ScZr4TiSi4 [P4/m], substitutional Ni on the Si site (Ni_Si), site fraction 1/16 | PBEsol | substitution energy: 1.6 eV
Ni2ZrSnO6 [R3], neutral vacant Sn site (Va_Sn), supercell size: 40 atoms | HSE06 (remark: not the ground state) | calculated widest gap near the Fermi level: 1.433 eV | calculated gap between filled and empty levels: 0.000 eV | net spin moment of the cell: 12 μB | largest spin moment on one atom: 1.712 μB
Mg5Rh4Pt [P4/mmm], substitutional Pd on the Pt site (Pd_Pt), site fraction 1/4 | r²SCAN | density of states within about 0.4 eV of the Fermi level: 0.497 states/eV per atom
CuSiO3 [Pmma], substitutional Mg on the Si site (Mg_Si), x_Mg = 12.5% | LDA+U (remark: not the ground state) | calculated widest gap near the Fermi level: 0.805 eV | calculated gap between filled and empty levels: 0.000 eV; vs expt.: undoped CuSiO3 (dehydrated dioptase, R-3): band gap = 3.52 eV (powder, 300 K, UV-VIS reflectance)
Cs2Tl3Cl5 [C2/m] | r²SCAN | calculated band gap: 3.3 eV
Pb3Zr2TiO9 [P3m1], neutral Ti antisite on the Pb site (Ti_Pb) (site 2 of 3), vs. pure elements, 30 atoms/cell | PBEsol | defect formation energy: -0.2 eV
Te2Se [R3m], sheet, 1 layer | LDA | mean electron mass: 0.09 m_e
ordered In0.5Al0.5S [C2] | HSEsol | calculated smallest direct gap: 2.183 eV | hole mass (harmonic mean over directions): 1.036 m_e